Task: estimate the PBEsol+U result for alpha-BiFeO3 (P = 3 GPa).
Answer: atomic volume 11.9 Å3/atom
When BiFeO3 (R3c) at ambient pressure is measured, the volume is 12.36 Å³/atom (296 K, diffraction).

Task: estimate the PET-OMat-S (machine-learned potential) result for Ti3MoN2 [C222].
Answer: atomic volume 12.6 Å3/atom

Q: What does PBEsol give for B2 W0.5Mo0.5 (CsCl-type before relaxation)?
A: The atomic volume is 15.5 Å3/atom.

Q: What does MACE-MPA-0 (machine-learned potential) give for PtCu2 [I4/mmm] (remark: doubtful: it relaxed to a cell whose proportions differ from the given one's by over 8%)?
A: The atomic volume is 13.4 Å3/atom.